Calculated properties

- AgCu2Sn (space group Pm), under uniaxial strain of -0.8% in the [010] direction: PET-MAD-S 1.6 (machine-learned potential) volume per atom 15.7 Å3/atom
- AlB3N4 (space group Pmm2): PBE+D3(BJ) volume per atom 10.3 Å3/atom
- rhombohedral elemental bismuth (space group R-3m): SevenNet-l3i5 (machine-learned potential) volume per atom 36.9 Å3/atom; vs experiment: volume 35.07 Å³/atom (78 K, diffraction)
- SnGe9 (space group Imm2), under uniaxial strain of +1.5% in the [100] direction: CHGNet 0.3.0 (machine-learned potential) volume per atom 25.1 Å3/atom
- rhodium(IV) oxide (RhO2) (space group P4_2/mnm), under uniaxial strain of +0.75% in the [110] direction: GGA-PBEsol volume per atom 10.3 Å3/atom
- ScMo2Cr (space group P2/m), +2% (100) biaxial strain: GGA-PBE volume per atom 16.1 Å3/atom
- HfWO4 (space group Pc), +1% uniaxial strain along [001]: GGA-PBE volume per atom 11.0 Å3/atom
- Ti2InC MAX phase, under uniaxial strain of +0.75% in the [11-20] direction: PET-MAD-S 1.6 (machine-learned potential) volume per atom 15.1 Å3/atom
- SiO2 (space group P3121), at 9 GPa: GGA-PBEsol volume per atom 10.8 Å3/atom; vs experiment: SiO2 (P3221) at ambient pressure: volume 12.55 Å³/atom (diffraction)
- Cu4O3 (space group I41/amd), +2.4% biaxial strain in the (001) plane: LDA volume per atom 11.6 Å3/atom; vs experiment: unstrained Cu4O3 (I41/amd): volume 12.09 Å³/atom (diffraction)
- GaAlBSb3 (space group C222_1): MACE-MPA-0 (machine-learned potential) volume per atom 25.6 Å3/atom
- Ag2MnSiO4 (space group Pmn2_1): PBE+U volume per atom 14.0 Å3/atom
- LaYO3 (space group P3m1), +1% uniaxial strain along [0001]: GGA-PBEsol volume per atom 14.7 Å3/atom
- LiMoN2 (space group R3m), -1% (10-10) biaxial strain: GGA-PBE volume per atom 9.6 Å3/atom
- TiNiSi2 (space group Pmn2_1): GGA-PBE volume per atom 13.1 Å3/atom
- Hf2TiSnS8 (space group Cm), -1.5% (100) biaxial strain: PBE+D3(BJ) volume per atom 20.6 Å3/atom
- Nb6As5P (space group C2), +3% (001) biaxial strain: GGA-PBEsol volume per atom 17.7 Å3/atom
- B3NPAs (space group Cm), at 2.5 GPa: r²SCAN volume per atom 10.3 Å3/atom
- Ti3PtSi4 (space group Pm): GGA-PBE volume per atom 14.9 Å3/atom
- CsRbNaScF6 (space group P4/nmm): PET-MAD-S 1.6 (machine-learned potential) volume per atom 16.4 Å3/atom
- YSc2In2N5 (space group R-3m): MACE-MPA-0 (machine-learned potential) volume per atom 12.7 Å3/atom
- RuAg (space group R-3m): LDA (remark: doubtful) volume per atom 14.6 Å3/atom
- LaPb2TaO6 (space group C2/m), -1.2% (001) biaxial strain: GGA-PBEsol volume per atom 15.2 Å3/atom
- HfZrSi2O8 (space group I-4m2): PET-OMat-S+D3(BJ) (machine-learned potential) volume per atom 10.9 Å3/atom